{"compound": "tungsten hexachloride (WCl6)", "space_group": "#148", "system": "external pressure of 4 GPa", "expt.": "WCl6 (R-3) at ambient pressure: volume 25.50 Å³/atom (diffraction)", "method": "LDA", "cell volume per atom [Å³/atom]": 19.8}
{"compound": "Ru4Ni2AlIn5", "space_group": "I4/mmm", "method": "r2SCAN", "cell volume per atom [Å³/atom]": 15.5}